{"compound": "intermetallic V6CuPd", "space_group": "Pm-3, cubic", "method": "SevenNet-0 (machine-learned potential)", "bulk modulus [GPa]": 182}
{"compound": "Ba2SrMgO", "space_group": "P4/mmm", "method": "PBEsol", "bulk modulus [GPa]": 30}
{"compound": "Cd3MgS2Se2", "space_group": "R3m, rhombohedral", "system": "at 1.5 GPa", "method": "HISS", "calculated minimum direct band gap [eV]": 2.261}
{"compound": "Ag2Br3INa2", "space_group": "C2, monoclinic", "method": "PBEsol", "bulk modulus [GPa]": 18}
{"compound": "As2Ga3In3P4", "space_group": "Pmm2, orthorhombic", "method": "EV93", "electron band mass [m₀]": 0.09}
{"compound": "intermetallic LaTiPt2Ga", "space_group": "I-4m2, tetragonal", "method": "PBEsol", "volume per atom [Å^3/atom]": 19.5}
{"compound": "nickel zinc telluride NiZnTe", "space_group": "P4/nmm, tetragonal", "method": "r2SCAN", "mass density [g cm⁻³]": 8.020, "nearest-neighbor distance averaged over all atoms [Å]": 2.580, "lattice parameter a [Å]": 4.252, "c lattice constant [Å]": 5.764, "mean distance d_avg of the 10 nearest atoms from the Zn site [Å]": 2.798}
{"compound": "K2NiO2S2Sr2", "space_group": "I4/mmm, tetragonal", "method": "r2SCAN", "volume per atom [Å^3/atom]": 19.8}
{"compound": "cadmium mercury zinc telluride Cd3HgZn2Te6", "space_group": "P3m1, trigonal", "method": "HISS+SOC", "calculated energy band gap [eV]": 1.11}
{"compound": "RuAl2", "space_group": "I4/mmm", "system": "+1.5% uniaxial strain along [001]", "method": "PBEsol", "volume per atom [Å^3/atom]": 13.8}
{"compound": "CdZnSSe", "space_group": "P-4m2", "expt.": "Cd0.5Zn0.5S0.5Se0.5 (wurtzite, P63mc): band gap 2.45 eV (film, 300 K, optical transmission)", "method": "HSE06", "calculated energy band gap [eV]": 2.06}
{"compound": "Mg3Zn3SSe2Te3", "space_group": "Pm", "method": "PBEsol+D3(BJ)", "remark": "doubtful: it includes the strain energy of another functional's geometry", "formation energy from the elements [eV per atom]": -0.71}
{"compound": "A15 Mo3Pt", "method": "WC", "remark": "doubtful: the average over energy may be far from the value at the Fermi level itself, and can even change the other way", "D(E) averaged from about 0.2 eV below to about 0.2 eV above EF [states/eV per atom]": 1.059}
{"compound": "FeRh3Ga2", "space_group": "P4/mmm", "method": "PET-OMat-S (machine-learned potential)", "volume per atom [Å^3/atom]": 13.8}
{"compound": "potassium strontium phosphide KSrP", "space_group": "F-43m, cubic", "method": "PET-OMat-S (machine-learned potential)", "polycrystalline longitudinal elastic wave velocity vl [km s⁻¹]": 4.161, "polycrystalline transverse sound velocity [km s⁻¹]": 2.130, "ΘD (elastic) [K]": 218.7}
{"compound": "intermetallic Ta2NbW5", "space_group": "P-4m2, tetragonal", "method": "HSE06", "wavenumber of the lowest-lying optical phonon at the Brillouin zone centre (negative if imaginary) [cm^-1]": 119.8}